Relaxed structures from a DFT study of B on O's site in Nb2O5 (C2/c)

They can include metastable forms and reference structures, such as a clean host or a free molecule. Learned potentials proposed many of the starting structures, and made any amorphous part.

A periodic cell (BNb20O49, charge -3), relaxed in r2SCAN with forces of up to 0.12 eV/Å left:
70
Lattice="6.3972 -7.3394 0.0298 -7.8231 -2.4465 5.3619 -4.9713 -7.3394 -5.4214" pbc="T T T"
B -5.297 -7.362 -4.52
Nb -0.564 -13.551 -4.205
Nb -3.538 -11.08 -4.054
Nb -3.714 -6.189 -3.997
O -1.764 -15.051 -3.391
O -1.749 -10.149 -3.394
O -4.303 -9.573 -2.85
O 2.059 -11.949 -2.831
O -7.095 -10.047 -2.558
O -0.656 -12.557 -2.518
O -0.702 -7.603 -2.519
O -3.238 -11.902 -2.024
O -3.234 -7.001 -2.037
O 3.162 -9.373 -1.94
O -6.024 -12.606 -1.386
Nb -1.389 -11.141 -1.441
O 0.33 -10.211 -1.355
Nb -7.795 -8.479 -1.391
Nb -1.469 -6.063 -1.372
Nb 2.079 -5.998 -1.351
Nb -4.287 -13.486 -1.295
Nb 2.117 -10.904 -1.324
Nb -4.211 -8.573 -1.335
O -6 -7.807 -1.305
O 0.3 -5.286 -1.331
O -2.426 -14.307 -0.683
O -8.817 -11.883 -0.75
O -2.446 -9.452 -0.68
O 3.812 -6.934 -0.682
O -2.504 -4.563 -0.699
O -4.992 -14.932 -0.207
O 1.379 -7.589 -0.19
O -5.008 -5.146 -0.207
O -4.962 -10.063 -0.143
O 1.398 -2.67 -0.131
O -7.792 -14.374 0.106
O -7.765 -9.508 0.122
O -1.44 -2.304 0.143
O -1.424 -11.95 0.202
O -1.438 -7.067 0.154
O -10.258 -10.15 0.612
O 2.38 -5.231 0.647
O -3.948 -12.577 0.724
O -3.944 -7.691 0.683
O -3.964 -2.808 0.674
O -6.755 -11.76 1.323
Nb -8.594 -11.01 1.292
O -0.324 -9.304 1.348
Nb -2.103 -8.667 1.302
Nb -4.98 -6.153 1.31
Nb -2.131 -3.718 1.338
Nb -4.995 -11.045 1.402
Nb 1.496 -8.533 1.363
O -6.762 -6.858 1.359
Nb -8.565 -6.107 1.405
O -0.365 -4.47 1.35
O -9.508 -7.665 2.001
O -3.168 -5.261 1.978
O -3.166 -10.116 2.077
O -5.736 -9.482 2.497
O 0.686 -7.057 2.539
O -5.641 -4.637 2.508
O -2.12 -7.591 2.819
O -8.526 -5.104 2.917
O -4.662 -6.975 3.359
O -4.631 -2.079 3.377
O -0.98 -10.206 3.845
Nb -2.798 -6.069 3.981
Nb -5.63 -3.61 4.039
Nb -2.779 -10.823 4.18

A periodic cell (BNb20O49, charge -1, atomic moments summing to 1.7 μB), relaxed in r2SCAN with forces of up to 0.18 eV/Å left:
70
Lattice="6.3972 -7.3394 0.0298 -7.8231 -2.4465 5.3619 -4.9713 -7.3394 -5.4214" pbc="T T T"
B 1.292 -14.568 -5.197
Nb -0.604 -13.591 -4.258
Nb -3.529 -11.086 -4.07
Nb -3.551 -6.071 -3.964
O -1.727 -15.073 -3.422
O -1.731 -10.151 -3.4
O -4.261 -9.517 -2.924
O 2.072 -11.944 -2.819
O -0.641 -12.569 -2.573
O -7.12 -10.068 -2.535
O -0.693 -7.595 -2.467
O -3.235 -11.871 -2.026
O 3.126 -9.396 -1.957
O -3.245 -6.99 -2.015
Nb -1.348 -11.154 -1.479
O -6.031 -12.641 -1.378
Nb -4.212 -8.591 -1.354
Nb -7.8 -8.482 -1.377
O -5.994 -7.807 -1.416
Nb 2.052 -6.007 -1.369
Nb -4.244 -13.419 -1.321
Nb 2.082 -10.928 -1.279
O 0.327 -10.167 -1.33
Nb -1.475 -6.058 -1.321
O 0.28 -5.272 -1.281
O -2.425 -14.294 -0.693
O -8.817 -11.886 -0.748
O -2.435 -9.462 -0.681
O 3.701 -6.971 -0.698
O -2.507 -4.549 -0.671
O -4.945 -14.887 -0.154
O -4.979 -10.07 -0.184
O 1.317 -7.584 -0.156
O -5.028 -5.153 -0.191
O 1.413 -2.735 -0.171
O -7.756 -14.459 0.078
O -7.791 -9.491 0.146
O -1.406 -11.962 0.171
O -1.444 -7.062 0.205
O -1.486 -2.262 0.164
O -3.935 -12.556 0.72
O -10.284 -10.149 0.686
O -3.968 -7.7 0.671
O 2.476 -5.252 0.696
O -3.978 -2.81 0.69
O -6.769 -11.771 1.306
Nb -2.11 -8.703 1.256
Nb -4.983 -6.183 1.319
Nb -8.581 -10.995 1.351
Nb -5.02 -11.044 1.371
Nb 1.462 -8.545 1.373
O -6.767 -6.875 1.353
Nb -8.537 -6.067 1.384
O -0.363 -4.447 1.369
Nb -2.146 -3.728 1.362
O -0.35 -9.348 1.462
O -9.509 -7.638 2.015
O -3.193 -5.267 1.997
O -3.185 -10.122 2.065
O -5.764 -9.481 2.477
O -5.708 -4.588 2.503
O 0.702 -7.051 2.557
O -2.14 -7.638 2.829
O -8.467 -5.04 2.89
O -4.694 -6.959 3.36
O -4.648 -2.074 3.405
Nb -2.769 -6.148 3.938
Nb -2.944 -10.913 4.113
Nb -5.495 -3.694 4.068
O -7.412 -2.812 4.407

A periodic cell (BNb20O49, charge +1), relaxed in r2SCAN with forces of up to 0.27 eV/Å left:
70
Lattice="6.3972 -7.3394 0.0298 -7.8231 -2.4465 5.3619 -4.9713 -7.3394 -5.4214" pbc="T T T"
Nb -0.822 -13.507 -4.022
Nb -3.573 -11.009 -4.027
Nb -3.427 -6.356 -3.74
O -1.715 -15.084 -3.368
O -1.72 -10.191 -3.372
O -4.241 -9.521 -2.939
O 2.108 -12.021 -2.806
O -0.673 -12.535 -2.512
O -7.095 -10.103 -2.518
O -0.739 -7.61 -2.524
O -3.237 -11.92 -2.033
O 3.167 -9.443 -1.972
O -3.21 -6.999 -1.795
Nb -7.86 -8.594 -1.361
O -6.096 -7.775 -1.403
Nb -4.222 -13.423 -1.344
O -6.054 -12.727 -1.344
Nb 2.13 -10.978 -1.314
Nb -1.425 -10.949 -1.338
O 0.35 -10.233 -1.327
Nb -4.339 -8.54 -1.332
Nb -1.39 -6.051 -1.342
Nb 2.185 -6.109 -1.321
O 0.419 -5.37 -1.274
O -2.554 -14.406 -0.661
O -8.831 -11.914 -0.691
O -2.467 -9.455 -0.703
O 3.983 -7.004 -0.663
O -2.427 -4.52 -0.694
O -5.005 -10.081 -0.21
O -4.988 -5.179 -0.196
O 1.423 -2.75 -0.203
O -5.22 -14.959 -0.088
O 1.456 -7.62 -0.119
O -7.623 -14.496 0.057
O -1.433 -12.005 0.164
O -7.838 -9.559 0.183
O -1.384 -7.072 0.212
O -1.373 -2.114 0.217
B -6.489 -15.181 0.315
O -3.965 -12.623 0.682
O -10.395 -10.209 0.655
O -3.975 -7.724 0.69
O 2.56 -5.222 0.72
O -3.938 -2.831 0.691
Nb -8.49 -11.11 1.344
Nb -4.945 -11.055 1.348
O -0.365 -9.396 1.336
Nb -2.121 -8.567 1.306
O -6.785 -6.954 1.277
Nb -8.541 -6.168 1.3
Nb -5.024 -6.193 1.318
O -0.351 -4.477 1.348
Nb -2.078 -3.612 1.278
O -6.738 -11.824 1.367
Nb 1.394 -8.654 1.382
O -3.18 -10.15 1.995
O -9.58 -7.707 1.965
O -3.13 -5.252 1.96
O -5.708 -9.536 2.505
O -5.681 -4.663 2.5
O 0.705 -7.132 2.584
O -2.111 -7.627 2.87
O -8.518 -5.172 2.859
O -4.62 -6.994 3.366
O -4.66 -2.135 3.39
Nb -2.869 -5.935 3.79
Nb -2.847 -10.982 3.968
Nb -5.731 -3.671 4.041
O -1.077 -10.208 4.06

A periodic cell (BNb20O49, charge +3), relaxed in r2SCAN with forces of up to 0.47 eV/Å left:
70
Lattice="6.3972 -7.3394 0.0298 -7.8231 -2.4465 5.3619 -4.9713 -7.3394 -5.4214" pbc="T T T"
Nb -0.925 -13.611 -4.359
Nb -3.439 -6.156 -4.103
Nb -3.557 -10.957 -4.047
O -1.673 -15.051 -3.381
O -1.713 -10.187 -3.399
B 0.819 -12.741 -3.036
O -4.268 -9.487 -2.927
O 1.96 -12.059 -2.777
O -0.446 -12.525 -2.607
O -7.079 -10.087 -2.55
O -0.729 -7.621 -2.539
O -3.131 -11.935 -2.063
O 3.161 -9.48 -2.046
O -3.251 -7.001 -2.024
Nb -4.26 -13.38 -1.352
O -6.027 -12.686 -1.405
Nb -1.448 -10.951 -1.369
O 0.389 -10.27 -1.388
Nb -7.811 -8.571 -1.392
O -6.033 -7.77 -1.412
Nb 2.052 -6.08 -1.426
O 0.307 -5.353 -1.416
Nb -4.287 -8.517 -1.343
Nb -1.483 -6.124 -1.34
Nb 2.171 -10.816 -1.11
O -2.463 -14.369 -0.705
O -8.852 -11.88 -0.739
O -2.419 -9.453 -0.712
O 4.039 -7.024 -0.735
O -2.481 -4.555 -0.694
O -5.006 -14.986 -0.234
O -4.961 -10.09 -0.243
O 1.496 -7.602 -0.171
O -4.998 -5.193 -0.21
O 1.423 -2.759 -0.216
O -7.79 -14.415 0.126
O -1.401 -12.011 0.129
O -7.831 -9.531 0.153
O -1.405 -7.079 0.194
O -1.439 -2.205 0.154
O -3.94 -12.619 0.626
O -10.378 -10.188 0.642
O -3.933 -7.733 0.653
O 2.461 -5.253 0.705
O -3.969 -2.808 0.705
Nb -8.476 -6.208 1.214
O -6.742 -11.821 1.296
Nb -8.508 -11.079 1.311
Nb -4.962 -11.081 1.294
O -0.362 -9.368 1.318
O -6.739 -6.958 1.308
Nb -4.95 -6.163 1.317
Nb -2.079 -3.756 1.35
Nb -2.166 -8.625 1.353
Nb 1.345 -8.547 1.405
O -0.319 -4.487 1.365
O -9.659 -7.672 1.934
O -3.159 -10.188 1.991
O -3.165 -5.269 1.977
O -5.709 -9.548 2.444
O 0.712 -7.063 2.518
O -5.699 -4.641 2.47
O -8.484 -5.221 2.794
O -2.127 -7.633 2.871
O -4.645 -2.087 3.333
O -4.661 -7.019 3.374
Nb -2.739 -11.095 3.947
Nb -2.855 -6.093 4.021
Nb -5.633 -3.653 3.994
O -1.041 -10.248 4.121

A periodic cell (BNb20O49, charge -2, atomic moments summing to 0.9 μB), relaxed in r2SCAN with forces of up to 0.32 eV/Å left:
70
Lattice="6.3972 -7.3394 0.0298 -7.8231 -2.4465 5.3619 -4.9713 -7.3394 -5.4214" pbc="T T T"
B 1.285 -14.565 -5.194
Nb -0.529 -13.602 -4.293
Nb -3.524 -11.107 -4.064
Nb -3.613 -6.095 -3.957
O -1.715 -15.074 -3.427
O -1.73 -10.156 -3.398
O -4.266 -9.538 -2.91
O 2.056 -11.95 -2.81
O -0.618 -12.59 -2.572
O -7.115 -10.07 -2.538
O -0.702 -7.591 -2.484
O -3.23 -11.878 -2.025
O -3.252 -7 -2.012
O 3.13 -9.393 -1.95
Nb -1.347 -11.196 -1.502
O -6.035 -12.596 -1.391
Nb -7.795 -8.475 -1.384
O -5.989 -7.815 -1.393
Nb -4.273 -13.437 -1.299
Nb 2.074 -10.916 -1.27
O 0.318 -10.173 -1.347
Nb -4.204 -8.606 -1.349
Nb -1.486 -6.056 -1.342
Nb 2.049 -5.999 -1.35
O 0.274 -5.271 -1.289
O -2.412 -14.292 -0.697
O -8.818 -11.873 -0.745
O -2.439 -9.461 -0.671
O 3.71 -6.971 -0.689
O -2.515 -4.559 -0.68
O -4.941 -14.876 -0.163
O -4.981 -10.068 -0.167
O 1.32 -7.581 -0.156
O -5.034 -5.151 -0.185
O 1.419 -2.743 -0.158
O -7.763 -14.424 0.075
O -7.79 -9.491 0.142
O -1.491 -2.291 0.145
O -1.412 -11.965 0.171
O -1.446 -7.063 0.188
O -3.941 -12.55 0.728
O -10.294 -10.146 0.685
O -3.969 -7.699 0.681
O 2.479 -5.256 0.69
O -3.981 -2.816 0.685
O -6.769 -11.763 1.314
Nb -8.588 -10.995 1.333
Nb -2.095 -8.701 1.251
Nb -4.985 -6.187 1.325
Nb -5.016 -11.039 1.391
Nb 1.49 -8.524 1.389
O -6.772 -6.878 1.356
Nb -8.542 -6.071 1.385
O -0.364 -4.457 1.358
Nb -2.144 -3.725 1.353
O -0.341 -9.336 1.467
O -9.534 -7.627 2.011
O -3.203 -5.26 1.987
O -3.179 -10.115 2.075
O -5.761 -9.48 2.497
O -5.721 -4.595 2.507
O 0.706 -7.04 2.554
O -2.135 -7.625 2.824
O -8.465 -5.038 2.887
O -4.694 -6.958 3.362
O -4.644 -2.07 3.401
Nb -2.762 -6.131 3.929
Nb -2.923 -10.899 4.121
Nb -5.507 -3.69 4.069
O -7.391 -2.815 4.405

A periodic cell (BNb20O49, atomic moments summing to 0.9 μB), relaxed in r2SCAN with forces of up to 0.23 eV/Å left:
70
Lattice="6.3972 -7.3394 0.0298 -7.8231 -2.4465 5.3619 -4.9713 -7.3394 -5.4214" pbc="T T T"
B 1.274 -14.541 -5.14
Nb -0.689 -13.557 -4.231
Nb -3.549 -11.064 -4.082
Nb -3.432 -6.006 -3.961
O -1.74 -15.077 -3.43
O -1.74 -10.143 -3.408
O -4.264 -9.507 -2.93
O 2.055 -12.006 -2.835
O -0.68 -12.564 -2.577
O -7.129 -10.073 -2.534
O -0.688 -7.607 -2.461
O -3.241 -11.856 -2.032
O 3.136 -9.424 -1.963
O -3.233 -6.99 -2.017
Nb -1.373 -11.103 -1.469
O -6.023 -12.676 -1.357
O 0.351 -10.219 -1.379
Nb -4.218 -8.577 -1.36
Nb -7.802 -8.488 -1.375
O -5.999 -7.8 -1.438
Nb 2.047 -6.016 -1.387
Nb -4.219 -13.402 -1.346
Nb 2.11 -10.939 -1.27
Nb -1.451 -6.091 -1.291
O 0.282 -5.268 -1.285
O -2.43 -14.29 -0.693
O -8.829 -11.881 -0.743
O -2.428 -9.458 -0.688
O 3.681 -6.978 -0.697
O -2.497 -4.564 -0.685
O -4.928 -14.915 -0.167
O -4.971 -10.079 -0.203
O 1.302 -7.595 -0.165
O -5.019 -5.164 -0.196
O 1.398 -2.72 -0.18
O -7.767 -14.472 0.087
O -7.783 -9.491 0.148
O -1.397 -11.943 0.166
O -1.43 -7.069 0.239
O -1.496 -2.254 0.167
O -3.929 -12.566 0.722
O -10.276 -10.118 0.696
O -3.965 -7.709 0.667
O 2.456 -5.25 0.69
O -3.985 -2.824 0.667
O -6.766 -11.781 1.304
Nb -8.563 -11.003 1.349
Nb -2.121 -8.706 1.282
O -6.761 -6.867 1.345
Nb -4.972 -6.186 1.321
Nb -5.014 -11.044 1.354
Nb 1.444 -8.553 1.364
Nb -8.508 -6.029 1.379
O -0.37 -4.444 1.369
Nb -2.154 -3.73 1.364
O -0.359 -9.362 1.465
O -9.478 -7.646 2.007
O -3.191 -5.272 2.005
O -3.192 -10.134 2.066
O -5.766 -9.489 2.46
O 0.702 -7.049 2.547
O -5.703 -4.583 2.505
O -2.146 -7.652 2.849
O -8.451 -5.025 2.892
O -4.695 -6.967 3.36
O -4.651 -2.069 3.401
Nb -2.776 -6.148 3.95
Nb -2.948 -10.901 4.128
Nb -5.504 -3.684 4.064
O -7.425 -2.783 4.473

A periodic cell (BNb20O49, charge +2, atomic moments summing to 0.9 μB), relaxed in r2SCAN with forces of up to 0.25 eV/Å left:
70
Lattice="6.3972 -7.3394 0.0298 -7.8231 -2.4465 5.3619 -4.9713 -7.3394 -5.4214" pbc="T T T"
Nb -0.822 -13.502 -4.02
Nb -3.56 -11.009 -4.038
Nb -3.43 -6.338 -3.787
O -1.712 -15.079 -3.373
O -1.724 -10.178 -3.365
O -4.246 -9.498 -2.927
O 2.106 -12.014 -2.814
O -0.675 -12.532 -2.509
O -7.102 -10.106 -2.515
O -0.729 -7.605 -2.507
O -3.235 -11.909 -2.032
O 3.173 -9.447 -1.98
O -3.207 -7.009 -1.866
Nb -4.22 -13.418 -1.362
Nb -7.857 -8.585 -1.359
O -6.074 -7.795 -1.422
O -6.057 -12.719 -1.347
Nb -1.413 -10.953 -1.332
Nb 2.14 -10.989 -1.317
O 0.356 -10.24 -1.312
Nb -4.318 -8.562 -1.317
Nb -1.362 -6.068 -1.283
Nb 2.188 -6.103 -1.341
O 0.412 -5.35 -1.292
O -2.561 -14.409 -0.659
O -8.835 -11.902 -0.693
O -2.459 -9.456 -0.689
O 3.974 -7.001 -0.669
O -2.425 -4.533 -0.683
O -4.997 -10.093 -0.204
O -4.985 -5.189 -0.195
O 1.424 -2.746 -0.194
O -5.241 -14.948 -0.115
O 1.455 -7.608 -0.133
O -7.649 -14.486 0.044
O -1.446 -12.014 0.169
O -7.833 -9.554 0.181
O -1.382 -7.073 0.235
O -1.373 -2.115 0.227
B -6.51 -15.164 0.292
O -10.387 -10.211 0.645
O -3.969 -12.632 0.685
O -3.96 -7.728 0.685
O 2.554 -5.22 0.72
O -3.932 -2.825 0.688
O -0.364 -9.384 1.345
Nb -2.138 -8.609 1.344
O -6.786 -6.953 1.28
Nb -8.551 -6.171 1.316
Nb -5.029 -6.2 1.312
Nb -2.088 -3.624 1.29
O -6.742 -11.829 1.374
Nb -8.498 -11.095 1.355
Nb -4.958 -11.082 1.351
Nb 1.4 -8.643 1.367
O -0.343 -4.461 1.358
O -3.177 -10.171 2.004
O -9.586 -7.715 1.999
O -3.136 -5.259 1.961
O -5.7 -9.531 2.494
O -5.676 -4.663 2.501
O 0.709 -7.122 2.57
O -2.117 -7.631 2.873
O -8.518 -5.188 2.861
O -4.626 -6.994 3.363
O -4.655 -2.129 3.381
Nb -2.87 -5.916 3.798
Nb -2.853 -10.983 3.998
Nb -5.721 -3.657 4.028
O -1.082 -10.222 4.052

A periodic cell (BNb20O49, charge +5), relaxed in r2SCAN with forces of up to 0.52 eV/Å left:
70
Lattice="6.3972 -7.3394 0.0298 -7.8231 -2.4465 5.3619 -4.9713 -7.3394 -5.4214" pbc="T T T"
Nb -0.629 -13.151 -4.236
Nb -3.583 -11.041 -4.076
O -5.581 -7.201 -3.969
Nb -3.54 -6.158 -4.025
B -5.802 -8.688 -3.825
O -1.902 -10.11 -3.35
O -7.049 -9.172 -3.104
O -4.622 -9.223 -3.123
O 1.947 -12.083 -2.869
O -0.91 -12.623 -2.502
O -0.722 -7.607 -2.501
O -3.364 -11.814 -2.017
O 3.144 -9.467 -1.988
O -3.26 -6.987 -1.961
O -6.036 -12.745 -1.443
Nb 2.012 -10.969 -1.39
O 0.257 -10.275 -1.415
Nb -1.417 -6.134 -1.351
Nb -4.256 -13.429 -1.343
Nb -1.533 -11.026 -1.32
Nb -7.844 -8.522 -1.261
Nb -4.281 -8.501 -1.295
Nb 2.093 -6.109 -1.335
O 0.331 -5.337 -1.31
O -6.029 -7.789 -1.203
O -8.851 -11.869 -0.703
O -2.535 -9.447 -0.708
O -2.412 -4.432 -0.653
O -2.461 -14.359 -0.629
O 3.929 -6.989 -0.56
O -5.018 -15.02 -0.192
O -5.012 -10.106 -0.236
O -4.959 -5.127 -0.153
O 1.431 -2.717 -0.181
O 1.407 -7.602 -0.129
O -1.488 -11.967 0.24
O -7.783 -9.601 0.165
O -1.44 -7.033 0.229
O -7.66 -14.21 0.25
O -1.125 -1.949 0.298
O -10.367 -10.149 0.644
O -3.979 -2.741 0.588
O -3.988 -12.634 0.657
O -3.981 -7.675 0.693
O 2.439 -5.238 0.708
Nb -2.255 -3.695 1.137
Nb -5.04 -11.068 1.315
O -0.475 -9.396 1.26
Nb 1.221 -8.689 1.337
O -6.822 -6.904 1.333
O -6.8 -11.819 1.354
Nb -8.579 -11.1 1.352
Nb -2.258 -8.544 1.353
Nb -8.601 -6.135 1.36
Nb -5.097 -6.143 1.362
O -0.474 -4.268 1.466
O -3.21 -10.144 2.039
O -9.672 -7.715 1.981
O -3.156 -5.103 2.076
O -5.711 -9.538 2.5
O 1.029 -7.123 2.547
O -5.71 -4.622 2.525
O -2.141 -7.622 2.909
O -8.574 -5.215 2.944
O -4.529 -2.139 3.293
O -4.636 -6.99 3.382
Nb -2.886 -10.93 3.929
Nb -2.889 -5.98 3.928
O -1.098 -10.211 3.975
Nb -5.713 -3.595 4.042

A periodic cell (BNb20O49, charge -3), relaxed in r2SCAN with forces of up to 0.18 eV/Å left:
70
Lattice="6.3972 -7.3394 0.0298 -7.8231 -2.4465 5.3619 -4.9713 -7.3394 -5.4214" pbc="T T T"
Nb -0.716 -13.513 -4.059
O -5.321 -6.916 -4.082
Nb -3.551 -6.154 -4.072
Nb -3.591 -11.039 -4.007
O -1.746 -15.034 -3.397
O -1.725 -10.167 -3.394
O 2.097 -11.949 -3.006
O -4.225 -9.506 -2.855
O -7.159 -10.077 -2.619
O -0.687 -7.539 -2.556
O -0.704 -12.525 -2.512
O -3.219 -11.877 -2.013
O 3.251 -9.338 -2.017
O -3.22 -6.963 -2.034
Nb 1.972 -10.875 -1.504
O 0.247 -9.972 -1.495
Nb -4.232 -13.441 -1.367
Nb -1.375 -10.99 -1.35
Nb -7.831 -8.566 -1.407
O -6.063 -7.845 -1.434
Nb -1.437 -6.012 -1.381
O -6.009 -12.684 -1.344
Nb -4.233 -8.474 -1.298
Nb 2.145 -6.075 -1.289
O 0.377 -5.316 -1.34
O -2.459 -14.327 -0.718
O -8.802 -11.875 -0.706
O -2.431 -9.446 -0.714
O -2.467 -4.505 -0.747
O 3.967 -6.986 -0.638
O -4.951 -15.002 -0.265
B -4.957 -5.129 -0.261
O -4.977 -10.053 -0.213
O 1.423 -7.613 -0.182
O 1.434 -2.729 -0.133
O -7.813 -9.54 0.129
O -1.412 -7.044 0.15
O -7.777 -14.401 0.205
O -1.45 -11.945 0.217
O -1.39 -2.181 0.197
O -3.962 -2.774 0.612
O -3.98 -12.602 0.67
O -10.32 -10.169 0.669
O -3.892 -7.807 0.688
O 2.447 -5.251 0.751
O -6.835 -6.941 1.24
O -6.717 -11.742 1.334
Nb -8.532 -11.071 1.345
Nb -4.922 -11.021 1.349
O -0.339 -9.367 1.312
Nb -2.117 -8.574 1.324
Nb -8.548 -6.144 1.297
O -0.4 -4.427 1.349
Nb -2.237 -3.776 1.281
Nb 1.424 -8.616 1.36
Nb -5.019 -6.27 1.419
O -3.114 -10.139 1.967
O -9.596 -7.701 1.959
O -3.113 -5.306 2.067
O -5.645 -9.463 2.495
O 0.698 -7.049 2.489
O -5.678 -4.698 2.568
O -2.084 -7.627 2.897
O -8.49 -5.174 2.858
O -4.67 -2.087 3.346
O -4.584 -7.02 3.518
O -1.046 -10.245 4.036
Nb -5.68 -3.643 4.05
Nb -2.849 -11.003 4.052
Nb -2.82 -6.085 4.071

A periodic cell (BNb20O49, charge -1), relaxed in r2SCAN with forces of up to 0.32 eV/Å left:
70
Lattice="6.3972 -7.3394 0.0298 -7.8231 -2.4465 5.3619 -4.9713 -7.3394 -5.4214" pbc="T T T"
Nb -0.705 -13.525 -4.136
Nb -3.548 -11.073 -4.069
O -5.342 -6.936 -4.087
Nb -3.561 -6.188 -4.033
O -1.724 -15.053 -3.415
O -1.721 -10.157 -3.425
O -4.255 -9.542 -2.935
O 2.044 -12.103 -2.699
O -0.717 -12.51 -2.573
O -7.117 -10.051 -2.578
O -0.69 -7.509 -2.578
O -3.181 -11.875 -2.028
O 3.144 -9.421 -2.039
O -3.202 -7.051 -2.007
O 0.388 -9.817 -1.878
Nb -1.168 -10.889 -1.514
Nb -4.189 -13.361 -1.354
O -5.995 -12.695 -1.41
Nb -4.222 -8.614 -1.359
Nb -7.777 -8.534 -1.405
O -5.998 -7.8 -1.381
Nb 1.932 -10.954 -1.276
Nb 2.081 -6.101 -1.329
Nb -1.48 -6.043 -1.341
O 0.326 -5.329 -1.312
O -2.404 -14.309 -0.701
O -8.841 -11.878 -0.739
O -2.365 -9.491 -0.691
O 3.937 -6.99 -0.684
O -2.588 -4.58 -0.662
O -4.913 -10.059 -0.204
O 1.428 -2.746 -0.179
O -4.946 -14.921 -0.126
O 1.421 -7.612 -0.15
B -6.119 -4.783 -0.04
O -7.788 -14.414 0.131
O -7.811 -9.507 0.134
O -1.474 -2.21 0.146
O -1.038 -12.088 0.191
O -1.405 -7.078 0.175
O -3.937 -7.663 0.617
O -3.856 -12.562 0.651
O -10.323 -10.161 0.657
O 2.452 -5.269 0.689
O -4.04 -2.846 0.657
O -6.711 -11.772 1.083
Nb -8.492 -11.042 1.332
O -0.338 -9.388 1.323
Nb -2.096 -8.62 1.302
Nb -8.563 -6.255 1.326
O -0.375 -4.454 1.333
Nb -2.154 -3.734 1.308
Nb -4.97 -11.07 1.367
Nb 1.432 -8.581 1.411
O -6.792 -6.963 1.36
Nb -4.958 -6.288 1.492
O -3.152 -10.121 1.992
O -9.645 -7.704 2.025
O -3.188 -5.238 1.982
O -5.71 -9.537 2.473
O -5.699 -4.623 2.506
O 0.701 -7.082 2.558
O -2.156 -7.596 2.835
O -8.498 -5.152 2.795
O -4.662 -6.978 3.433
O -4.652 -2.083 3.384
Nb -2.899 -11.017 3.987
Nb -2.816 -6.058 4.026
Nb -5.695 -3.624 4.039
O -1.087 -10.271 4.06

A periodic cell (BNb20O49, charge +1, atomic moments summing to 1.8 μB), relaxed in r2SCAN with forces of up to 0.22 eV/Å left:
70
Lattice="6.3972 -7.3394 0.0298 -7.8231 -2.4465 5.3619 -4.9713 -7.3394 -5.4214" pbc="T T T"
Nb -0.708 -13.504 -4.08
Nb -3.572 -11.061 -4.144
O -5.321 -6.903 -4.086
Nb -3.537 -6.191 -4.058
O -1.758 -10.145 -3.501
O -1.724 -15.042 -3.394
O -4.241 -9.524 -2.929
O 2.128 -11.996 -2.793
O -0.693 -12.497 -2.569
O -7.042 -10.03 -2.499
O -0.682 -7.679 -2.487
O -3.266 -11.894 -2.061
O 3.169 -9.401 -2.042
O -3.217 -6.996 -2.046
Nb -1.573 -10.903 -1.561
Nb -4.282 -13.434 -1.369
O -6.038 -12.659 -1.373
Nb -7.822 -8.493 -1.377
Nb -4.291 -8.501 -1.413
O -6.04 -7.723 -1.389
Nb -1.359 -6.159 -1.4
Nb 2.165 -6.096 -1.355
Nb 2.393 -10.952 -1.332
O 0.369 -5.354 -1.347
O 0.453 -10.826 -0.836
O -2.447 -14.305 -0.7
O -8.827 -11.854 -0.719
O -2.428 -9.415 -0.704
O 3.961 -6.977 -0.706
O -2.508 -4.631 -0.657
O -4.972 -10.039 -0.258
O -4.962 -14.915 -0.167
O 1.439 -7.663 -0.217
O 1.403 -2.728 -0.242
B 0.233 -11.946 0.029
O -7.805 -14.4 0.134
O -1.439 -2.198 0.125
O -1.135 -12.064 0.16
O -7.799 -9.504 0.165
O -1.374 -7.081 0.18
O -3.876 -12.532 0.633
O -3.921 -7.642 0.58
O -10.325 -10.141 0.652
O 2.449 -5.268 0.678
O -3.911 -2.817 0.703
Nb -8.468 -11.057 1.265
Nb -4.923 -11.012 1.281
Nb -2.106 -8.583 1.321
O -6.789 -6.921 1.348
Nb -8.539 -6.208 1.319
O -0.367 -4.453 1.301
O -6.716 -11.803 1.369
O -0.34 -9.33 1.375
Nb 1.453 -8.588 1.362
Nb -4.965 -6.219 1.383
Nb -2.134 -3.69 1.405
O -3.162 -10.123 1.971
O -9.57 -7.73 2.007
O -3.138 -5.221 2.007
O -5.674 -9.502 2.453
O 0.714 -7.082 2.509
O -5.67 -4.586 2.489
O -8.512 -5.11 2.808
O -2.141 -7.6 2.857
O -4.67 -6.951 3.394
O -4.614 -2.071 3.371
Nb -2.766 -10.948 4.019
Nb -2.844 -6.074 4.026
Nb -5.643 -3.613 4.02
O -1.025 -10.178 4.076
